Computed values

- Ru2BaGeAs (space group I4mm, no. 107): HISS volume per atom 20.7 Å³ per atom
- Zr2NbC (space group Cmcm, no. 63): PET-OMat-S (machine-learned potential) volume per atom 16.7 Å³ per atom
- Cd3SSe2 (space group Cmc2_1, no. 36): PET-OMat-S+D3(BJ) (machine-learned potential) volume per atom 27.5 Å³ per atom
- ordered Hg0.4Zn0.6S0.2Se0.8 (space group R3m, no. 160), +3.6% isotropic strain within the (11-20) plane: DFT (PBEsol) volume per atom 25.1 Å³ per atom
- AlRh2Ti (space group Fm-3m, no. 225): DFT (r2SCAN) volume per atom 14.0 Å³ per atom
- marshite (copper monoiodide), at 0.5 GPa: DFT (PBEsol) volume per atom 25.9 Å³ per atom [experimental value: CuI (F-43m) at ambient pressure: volume = 27.74 Å³/atom (diffraction)]
- ordered BaS0.25Se0.75 (space group R-3m, no. 166): PET-MAD-S 1.6 (machine-learned potential) volume per atom 35.6 Å³ per atom
- GaZnCaSr (space group F-43m, no. 216): DFT (r2SCAN) volume per atom 26.8 Å³ per atom
- barium carbonate (space group Imm2, no. 44): MACE-MPA-0 (machine-learned potential) volume per atom 16.7 Å³ per atom [experimental value: BaCO3 (Pnma): volume = 15.19 Å³/atom (diffraction)]
- ordered Rb0.5Na0.5IO3 (space group Pm, no. 6): DFT (r2SCAN) volume per atom 18.4 Å³ per atom
- IrCrTa2 (space group P4/mmm, no. 123), at 8 GPa: hybrid DFT (HSE06) volume per atom 14.8 Å³ per atom
- LaRb3Br6 (space group C2/m, no. 12): DFT (r2SCAN) volume per atom 43.1 Å³ per atom
- Ca2SrF6 (space group P-31m, no. 162): DFT (LDA) volume per atom 15.7 Å³ per atom
- ilmenite nickel titanium trioxide: PET-OMat-S (machine-learned potential) (remark: not the ground state) volume per atom 10.4 Å³ per atom [experimental value: volume = 10.11 Å³/atom (diffraction)]
- CaN6 (space group Fddd): SevenNet-l3i5 (machine-learned potential) volume per atom 13.7 Å³ per atom
- ordered Cd0.6Zn0.4S0.2Te0.8 (space group Cm, no. 8): hybrid DFT (HSE06) volume per atom 30.5 Å³ per atom
- ZnGeP2 (space group P-4m2), +1% biaxial strain in the (001) plane: DFT (PBEsol) volume per atom 19.8 Å³ per atom [experimental value: unstrained ZnGeP2 (I-42d): volume = 20.05 Å³/atom (diffraction)]
- BaNi2P4 (space group I4/mmm): DFT (r2SCAN) volume per atom 17.5 Å³ per atom
- Hf2N2S (space group P-3m1): vdW-DF-cx volume per atom 14.1 Å³ per atom
- ordered Cd0.5Zn0.5S0.75Se0.25 (space group Cmm2, no. 35), uniaxial [010] strain of +3.6%: DFT (r2SCAN) volume per atom 23.4 Å³ per atom
- ordered Ba0.125Sr0.875Pb2 (space group Pm, no. 6): PET-OMat-S (machine-learned potential) volume per atom 34.9 Å³ per atom
- ZnPt2Y (space group I4/mmm, no. 139): r2SCAN+SOC volume per atom 17.4 Å³ per atom
- SrHgAsH (space group P3m1): DFT (LDA) volume per atom 20.0 Å³ per atom
- ScNbMoGa (space group P4mm): PET-OMat-S (machine-learned potential) volume per atom 17.8 Å³ per atom